rigid-ion Morse (force field) predicts that the (001) surface of reidite (ZrSiO4) in I41/a (10.5 Å film) has a surface energy of 1.73 J/m².

DFT-PBE predicts that neutral Se on the Te site (Se$_{Te}$) in Mg$_{4}$S$_{2}$SeTe in P3m1 (supercell of 32 atoms) has a calculated widest gap near the Fermi level of 1.510 eV and a calculated gap between filled and empty levels of 1.510 eV.

DFT-PBE gives TaAs in I41md a lattice constant a of 3.460 Å and a lattice constant c of 11.80 Å. In the lab, it shows a = 3.438, c = 11.648 Å (tetragonal I4_1md, 300 K, synchrotron powder XRD).

DFT-PBE gives a neutral Co vacancy (V$_{Co}$) (site 2 of 2) in Co$_{3}$NiSi$_{8}$ in Pmmm (supercell of 24 atoms) a density of states within about 0.4 eV of the Fermi level of 0.264 states/eV per atom.

AM05 predicts that PbSi$_{2}$Ge$_{3}$ in P3m1 has a density of states within about 0.4 eV of the Fermi level of 0.161 states/eV per atom.

DFT-PBEsol gives an Ag dopant on a Ru site (Ag$_{Ru}$) in RuPt in R$\bar{3}$m (biaxial ε$_{∥}$ = +1% in (0001) ({111} in cubic indices), 1/16 substitution) a density of states within about 0.4 eV of the Fermi level of 1.251 states/eV per atom.

WC predicts that B20 NiSi (remark: doubtful: it includes the strain energy of another functional's geometry) has an energy of formation of -0.49 eV per atom. Experiment gives NiSi (Pnma) a formation enthalpy of -20.6 kcal/mol (298 K).

DFT-PBE predicts that a vanadium dopant on a Sn site (site 1 of 2) in SnGeSiN$_{4}$ in Pm (substitution level 1/4) has a net spin moment of the cell of 0.997 μB and a largest spin moment on one atom of 0.643 μB.

HSE06@PBE gives the (100) surface of MgHg$_{2}$Te$_{3}$ in I$\bar{4}$m2 (t$_{film}$ = 6.9 Å) a calculated band gap of 1.69 eV.

DFT-r2SCAN predicts that the (100) surface of orthorhombic CoP (t$_{film}$ = 10.0 Å) has a work function of 5.21 eV.

DFT-PBEsol gives Si substituting for Al (next to 8 Al and 4 Cu) in CuAl3 in C2/m (1 in 27) a substitution energy of 0.34 eV.

DFT-r2SCAN gives the (110) surface of zinc-blende InBi (t$_{film}$ = 4.8 Å) (remark: doubtful: it includes the strain energy of another functional's geometry) a surface energy of 0.28 J/m².

RPBE gives an Al dopant on a Cd site (Al$_{Cd}$) in CdSnAs$_{2}$ in R$\bar{3}$m (substitution level 1/7) (remark: doubtful: it includes the strain energy of another functional's geometry) a substitution energy of -0.51 eV.

DFT-PBEsol predicts that the (010) surface of monoclinic NaOH in P21/m (8.4 Å film) has a surface energy of 0.43 J/m².

DFT-PBEsol gives TeSe$_{5}$ in C2 a lattice constant a of 12.62 Å, a lattice constant b of 4.055 Å, a lattice constant c of 7.081 Å, a density of 5.745 g/cm³, a mean distance to the nearest neighbour of 2.487 Å and a β of the conventional cell of 123.6 °.

DFT (LDA) gives pyrite-type FeTe$_{2}$ in Pa$\bar{3}$ a density of states within about 0.4 eV of the Fermi level of 0.399 states/eV per atom.

PW91 gives tetradymite-type Sb$_{2}$SeTe$_{2}$ (remark: doubtful: it includes the strain energy of another functional's geometry) an energy of formation of -0.18 eV per atom.

DFT (LDA) gives an ultrathin sheet of tetragonal FeTe (1L nanosheet) a work function of 4.42 eV. When FeTe (P4/nmm) is measured, the work function is 4.43 eV (film, 10 layers, (001) face, UPS).

DFT (LDA) gives a neutral Rb vacancy in RbCaF3 in Pm-3m (40-atom cell, from the pure elements) (remark: doubtful: it includes the strain energy of another functional's geometry) a defect formation energy of 6.83 eV.

DFT (LDA) predicts that a neutral F interstitial in SrAgAs in P63/mmc (24-atom cell, from the pure elements) has a defect formation energy of -3.91 eV.

PET-MAD-S 1.6 (machine-learned potential) predicts that Ga$_{2}$InSb$_{3}$ in P3m1 has an energy of formation of -0.22 eV per atom.

DFT-PBEsol predicts that a neutral C interstitial in rock-salt HfC in Fm-3m (32-atom cell) has a density of states within about 0.4 eV of the Fermi level of 0.158 states/eV per atom.

PET-OMat-S (machine-learned potential) predicts that the (11$\bar{2}$0) surface of ScTlS$_{2}$ in P6$_{3}$/mmc (t$_{film}$ = 7.5 Å) has a surface energy of 0.45 J/m².

DFT-PBE gives a neutral In-on-Sb antisite (next to 3 Al and 1 In) in In2GaAl2Sb5 in Cm (30-atom cell, from the pure elements) (remark: doubtful) a defect formation energy of 1.69 eV.

CHGNet 0.3.0 (machine-learned potential) predicts that a sheet of Hf2Te3Se (remark: doubtful: the cell and its end members may not have kept one structure) has an energy of mixing from HfSe2 and HfTe2 as such sheets of -9.980 meV/atom.

DFT-PBEsol predicts that Pt2SeTe3 in Cm has a volume of 23.0 Å³ per atom.

PBE+D3(BJ) gives O1-NiO$_{2}$ (biaxially strained by -0.5% in the (0001) plane) a calculated widest gap near the Fermi level of 0.815 eV and a calculated gap between filled and empty levels of 0.815 eV.

DFT-PBEsol predicts that the (100) surface of NbS2 in P42/mnm (6.0 Å film) has a density of states within about 0.2 eV of the Fermi level of 0.582 states/eV per atom.

HSE06@PBE predicts that LiSbTe2 in P-3m1 has a calculated band gap of 0.96 eV.

DFT-r2SCAN gives the (11$\bar{2}$0) surface of HfTaNbC$_{3}$ in P3m1 (t$_{film}$ = 8.0 Å) (remark: doubtful: it includes the strain energy of another functional's geometry) a surface energy of 3.55 J/m².

DFT-PBEsol gives a neutral Sb-on-B antisite in In2BSbAs2 in Cm (30-atom cell) a largest shift of a host atom of 0.749 Å.

DFT-PBE predicts that neutral Cd on the In site (Cd$_{In}$) in CdInAlO$_{4}$ in Imma (supercell of 28 atoms) has a net spin moment of the cell of 0.998 μB and a largest spin moment on one atom of 0.140 μB.